formula, symmetry, system, method, remark, result, experimental value
AlB2-type PuB2, P6/mmm, +1% uniaxial strain along [0001], PBEsol, not the ground state, V/N 11.1 Å^3/atom, unstrained PuB2 (P6/mmm): volume = 11.57 Å³/atom (diffraction)
InAu₂Sb, "P4/mmm, #123", -, PBEsol, -, V/N 22.4 Å^3/atom, -
Ba₂Zn₇Tl, "P-4m2, #115", -, PET-OMat-S (machine-learned potential), -, min. optical phonon freq. at Γ (imag. as negative) 39.59 cm⁻¹, -
Mg₂NaAlSe₄, "I-42m, #121", -, r2SCAN, -, calculated bandgap 3.21 eV, -
ordered Ta₀.₅Nb₀.₅Pd₂, "Cmmm, #65", "biaxial ε_∥ = +1%, (001) plane", r2SCAN, -, N(E) within ~0.2 eV of E_F 0.537 states/eV per atom; E_strained − E_unstrained 4.108 meV per atom; avg. in-plane stress (+ = tension) 3.987 GPa, -
calcium tetraborate (CaB₄O₇), "Cmcm, #63", -, HSE06, -, calculated bandgap 8.69 eV, -
MoCr3Al2C2, P3m1, +1% biaxial strain in the (10-10) plane, r2SCAN+SOC, -, N(E) within ~0.2 eV of E_F 0.704 states/eV per atom, -
Mg₄Sn₃S₇, "Imm2, #44", -, PBEsol, -, min. optical phonon freq. at Γ (imag. as negative) -50.85 cm⁻¹, -
Ba₄AsTe₂Br, "I4/mmm, #139", -, PET-OMAD-S+D3(BJ) (machine-learned potential), -, formation energy -1.70 eV atom⁻¹, -
WSi, "P4/nmm, #129", -, RPA@r2SCAN, -, formation energy -0.20 eV atom⁻¹, -
ordered HgS₀.₂₅Se₀.₅Te₀.₂₅, "Pmm2, #25", pressure: 2 GPa, Stillinger-Weber (force field), -, V/N 27.6 Å^3/atom, -
Sc3AuIn2, P4/mmm, -, TPSS, -, V/N 21.2 Å^3/atom, -
H₄CoNBr₃, "P6₃, #173", -, HSE06, -, net magnetic moment μ 0.33 μ_B/atom, -
NbSn₂S₃Se₃, "R3, #146", pressure: 4 GPa, optB88-vdW, -, calculated bandgap 0.00 eV, -
Cr₃Mo₃Si₂, "R-3, #148", "uniaxially strained by +2% along [1-100], zero transverse strain", PBEsol, -, calculated bandgap 0.00 eV, -
Ta3MnIr4, Cmmm, -, optPBE-vdW, doubtful: it includes the strain energy of another functional's geometry, formation energy -0.56 eV atom⁻¹, -
PuPd₂Si₂, "I4/mmm, #139", -, LDA, -, N(E) within ~0.4 eV of E_F 1.681 states/eV per atom; maximum atom-resolved spin moment 4.775 μ_B, -
Ba₂CoHgO₄, "P2/m, #10", -, LDA+U, -, net magnetic moment μ 0.38 μ_B/atom, -
Pt, R-3m, -2% biaxial strain in the (0001) plane, MEAM (force field), -, E_strained − E_unstrained 14.68 meV per atom; avg. in-plane stress (+ = tension) -8.123 GPa, -
C₁₄H₁₄N₄O₄, "P-1, #2", "biaxial ε_∥ = +1.5%, (001) plane", r2SCAN+rVV10, -, V/N 9.1 Å^3/atom, "unstrained C14H14N4O4 (P-1): volume = 9.93 Å³/atom (298 K, diffraction)"
Ba₂AlGeP, "P2₁/m, #11", -, r2SCAN, -, hole eff. mass (directional harmonic avg.) 0.249 m_e; Hill shear modulus 15.28 GPa; VRH-averaged elastic modulus E 39.38 GPa; ν_VRH 0.288; v_L (polycrystal) 3.546 km/s, -
Y₃CoTe, "P2₁/m, #11", +4.5% [010]/[100] shear strain, HSE12s, "doubtful: the cells may differ in a second way, such as a distortion that only some of them made, so their differences needn't come from the stated change", N(E) within ~0.2 eV of E_F 0.425 states/eV per atom; E_strained − E_unstrained -4.999 meV per atom; shear stress τ 0.884 GPa, -
NiPtTe10, C2/m, +1% biaxial strain in the (001) plane, HSE06, -, N(E) within ~0.4 eV of E_F 0.307 states/eV per atom, -
ordered Zn₀.₅Hg₀.₅Se₀.₂₅Te₀.₇₅, "P3m1, #156", -, MACE-MPA-0 (machine-learned potential), -, Hill shear modulus 16.33 GPa; VRH-averaged elastic modulus E 43.25 GPa; elastic tensor component C11 63.91 GPa; elastic tensor component C12 33.65 GPa; elastic tensor component C13 24.83 GPa; elastic tensor component C33 73.87 GPa, -